Computed values

Hg2GeSe4 [I-4] (+1% biaxial strain in the (100) plane) was studied in CHGNet 0.3.0+D3(BJ) (machine-learned potential), where its volume equals 26.6 Å³/atom. When unstrained Hg2GeSe4 (I-4) is measured, the volume is 25.87 Å³/atom (150 K, diffraction). Within AM05, Pd4GeTi [No. 187] is found to have a volume of 14.7 Å³/atom. YInSi2O7 [No. 5] was studied in r²SCAN, where its volume equals 12.5 Å³/atom. Zr6NiZn [No. 200] was studied in PET-OMat-S (machine-learned potential), where its volume equals 20.3 Å³/atom. Within GGA-PBE, Cs2CaSnBr6 [No. 123] (at 0.5 GPa) is found to have a volume of 39.0 Å³/atom. ordered Ge0.3Si0.7 [No. 44] (at 6 GPa) was studied in Tersoff (force field), where its volume equals 19.6 Å³/atom. Within MACE-MPA-0 (machine-learned potential), La2MoSbS2 [P-4m2] is found to have a volume of 24.9 Å³/atom. Within revPBE, rock-salt AgI is found to have a volume of 31.4 Å³/atom. Experiment gives AgI (P6mm) a volume of 34.45 Å³/atom (diffraction).